First-principles data

* AgBiPCl (R3m), sheet, 3 layers: PBEsol+D3 (remark: doubtful) WF 3.62 eV
* germanium telluride (GeTe), (11-20)-cut slab, ~10 Å thick, outermost Ge replaced by Pb: PBEsol E_vac − E_VBM 4.01 eV
* ordered ZnS0.8Te0.2 (No. 119), (100) slab, slab thickness = 5.9 Å: r2SCAN E_vac − E_VBM 5.24 eV
* ordered Hf0.75Zr0.25N (No. 139), neutral nitrogen vacancy defect (v_N) (next to 4 Hf and 2 Zr), supercell size: 32 atoms, reference: pure elements: PBE formation enthalpy 3.05 eV
* Cd2ZnSeTe2 (No. 44), (010) slab, slab thickness = 10.9 Å: PBEsol conduction band minimum below the vacuum level 4.01 eV
* aluminum nitride (AlN) (No. 216), (110) slab, slab thickness = 12.4 Å: PBE conduction band minimum below the vacuum level 2.98 eV [experimental value: AlN (phase not stated): electron affinity = 1.9 eV (clean surface, approximate)]
* β-GaSe (P63/mmc), under +2.4% of biaxial strain in the (0001) plane: HSE06 calculated largest energy gap near the Fermi level 1.179 eV, calculated highest occupied to lowest unoccupied eigenvalue gap 1.179 eV [experimental value: unstrained GaSe (hexagonal, P63/mmc): band gap = 2.09 eV]
* potassium nickel selenide KNi2Se2 (No. 139), (101) slab, slab thickness = 11.1 Å: PBEsol calculated band-gap energy 0.00 eV [experimental value: bulk KNi2Se2 (I4/mmm): band gap = 0 eV (a metal, no gap)]
* YRe2GeC (Cmcm): rev-vdW-DF2 average DOS within approximately ±0.4 eV of the Fermi level 0.543 states/eV per atom
* ordered Mg0.2Zn0.8O (No. 160), neutral oxygen vacancy defect (v_O) (site 3 of 5), 30-site supercell: PBE calculated largest energy gap near the Fermi level 1.195 eV, calculated highest occupied to lowest unoccupied eigenvalue gap 1.195 eV [experimental value: Mg0.2Zn0.8O (wurtzite, P63mc): band gap = 3.58 eV (film, 300 K, UV-Vis transmittance and reflectance)]
* Cu2WP2Cl2 (No. 42), two-dimensional structure, 1 monolayer: PBE0 (remark: doubtful) E_vac − E_VBM 5.35 eV
* Li2BaMgAsPO8 (No. 143): MACE-MPA-0 (machine-learned potential) formation energy per atom -2.49 eV/atom